Simulation summary

At the PBEsol level, SiSn (space group P-6m2) (-1.6% biaxial strain in the (0001) plane) (remark: doubtful: the gap is so narrow that the bands may be crossed or inverted) shows a computed lowest direct bandgap of 0.300 eV. According to PBEsol, rhombohedral MgHgS$_2$ (space group R3m) has an elastic stiffness c13 of 40.97 GPa, an elastic stiffness c33 of 87.08 GPa, an elastic stiffness c44 of 14.22 GPa, a Poisson's ratio (Voigt–Reuss–Hill average) of 0.371, a polycrystalline P-wave velocity of 4.012 km/s and a transverse sound velocity v$_t$ of the polycrystalline aggregate of 1.815 km/s. At the PET-OMAD-S (machine-learned potential) level, anatase HfO$_2$ (remark: without LO-TO splitting) shows a highest Γ-point phonon frequency of 639 cm^-1. In experiments on HfO2 (P21/c), the highest zone-centre phonon is 773 cm⁻¹ (Raman scattering). According to r2SCAN, CrB-type NiB ((100) in-plane biaxial strain of -3.6%, no out-of-plane cell relaxation) has a density of electronic states g(E) within roughly 0.2 eV on either side of the Fermi level of 0.252 states/eV per atom, a mean Fermi velocity ⟨v$_F$⟩ of 4.904 10⁵ m/s, a polarization-averaged intraband plasma energy of 5.055 eV, a ρ$_{0λ}$ averaged over transport directions of 11.27 10⁻¹⁶ Ω m², an E(ε) − E(0) of 46.83 meV per atom and an avg. in-plane stress (+ = tension) of -28.80 GPa. According to SCAN, antifluorite Li$_2$Se has a lowest optical phonon frequency at Γ (imaginary shown as negative) of 282.6 cm^-1. At the PET-OMAD-S (machine-learned potential) level, trigonal BeCl$_2$ (space group P3$_1$21) (remark: without LO-TO splitting) shows a highest Γ-point phonon frequency of 599 cm^-1. According to r2SCAN, tetragonal LiKSe (space group P4/nmm) (cell parameters taken from KLiTe) has a computed energy band gap of 2.49 eV. At the rigid-ion Morse (force field) level, hexagonal ZnMgO$_2$ (space group P$\bar{6}$m2) (-1% biaxial strain parallel to (0001)) shows a V/N of 10.9 Å³/atom. At the MACE-MPA-0+D3(BJ) (machine-learned potential) level, w-AlN ([1$\bar{1}$00] axis strained uniaxially by +2.4%) shows an E(ε) − E(0) of 5.569 meV per atom and a uniaxial stress (tension positive) of 7.202 GPa. According to GW (G0W0 from PBE), tetragonal GeSiC$_2$ (space group P$\bar{4}$m2) has a computed lowest direct bandgap of 2.590 eV. According to PET-OMAD-S (machine-learned potential), tetragonal Ga$_2$AsN (space group P$\bar{4}$m2) has a V/N of 16.4 Å³/atom. According to SevenNet-l3i5 (machine-learned potential), rhombohedral AlCuTe$_2$ (space group R$\bar{3}$m) has a V/N of 28.7 Å³/atom. According to PBEsol, Ni2C (space group I4/mcm) (remark: doubtful) has a density of electronic states g(E) within roughly 0.2 eV on either side of the Fermi level of 0.386 states/eV per atom and a ρ$_0$ × λ (∥ c) of 42.15 10⁻¹⁶ Ω m². At the EAM (force field) level, AgCuAl (space group P3m1) shows an elastic stiffness c44 of 32.80 GPa, a Poisson's ratio (Voigt–Reuss–Hill average) of 0.360, a polycrystalline P-wave velocity of 4.874 km/s, a transverse sound velocity v$_t$ of the polycrystalline aggregate of 2.282 km/s and an elastic Debye temperature θ$_D$ of 307.6 K. According to PBEsol, NiAs-type TiAs (space group P6$_3$/mmc) has an intrinsic resistivity at 300 K of 39.0 μΩ·cm. According to PBEsol, orthorhombic TiNb$_2$C$_3$ (space group Immm) has a B$_0$ of 304 GPa.